{"formula": "Na4ZnAs2", "sg": "R-3m", "case": "biaxially strained by -2.4% in the (0001) plane", "xc": "r²SCAN", "volume [Å³ per atom]": 25.6}
{"formula": "InGa5As6", "sg": "P31m", "case": "+1.5% [11-20] uniaxial strain", "xc": "r²SCAN", "volume [Å³ per atom]": 23.8}
{"formula": "V2MoRh", "sg": "Fm-3m", "xc": "r²SCAN", "volume [Å³ per atom]": 13.8}
{"formula": "zirconium silicon telluride", "sg": "P4/nmm", "measured": "volume 21.66 Å³/atom (295 K, diffraction)", "xc": "r2SCAN+D3(BJ)", "volume [Å³ per atom]": 22.2}
{"formula": "Sr2CaS3", "sg": "P-3m1", "xc": "r2SCAN+D4", "volume [Å³ per atom]": 25.8}
{"formula": "Ti4ZnInN2", "sg": "P-6m2", "xc": "LDA", "volume [Å³ per atom]": 13.1}
{"formula": "Na2PtS2", "sg": "Immm", "xc": "LDA", "volume [Å³ per atom]": 18.8}
{"formula": "Cd5HgTe6", "sg": "P31m", "xc": "HSE06", "volume [Å³ per atom]": 35.4}
{"formula": "Hf2ZrS5Se", "sg": "Cm", "xc": "r2SCAN+D3(BJ)-ATM", "volume [Å³ per atom]": 23.2}
{"formula": "GeSi5N8", "sg": "F-43m", "case": "+0.8% [111] uniaxial strain", "xc": "r2SCAN+D3(BJ)-ATM", "volume [Å³ per atom]": 8.5}
{"formula": "Li4AgAu3O4", "sg": "C2/m", "xc": "PBEsol", "volume [Å³ per atom]": 12.3}
{"formula": "Zr2PdAl3", "sg": "R-3m", "case": "+1.5% [1-100] uniaxial strain", "xc": "EAM (force field)", "remark": "doubtful: it relaxed to a cell whose proportions differ from the given one's by over 8%", "volume [Å³ per atom]": 18.4}
{"formula": "TiSnPt3Se10", "sg": "P3m1", "case": "under 1.5 GPa pressure", "xc": "GFN1-xTB (tight binding)", "volume [Å³ per atom]": 18.5}
{"formula": "Ba2CaO3", "sg": "Immm", "xc": "MACE-MPA-0+D3(BJ) (machine-learned potential)", "volume [Å³ per atom]": 18.7}
{"formula": "lead diselenide", "sg": "I4/mcm", "xc": "vdW-DF3-opt2", "volume [Å³ per atom]": 26.9}
{"formula": "In2Ga2AlAs5", "sg": "R3m", "xc": "HSE06", "volume [Å³ per atom]": 25.1}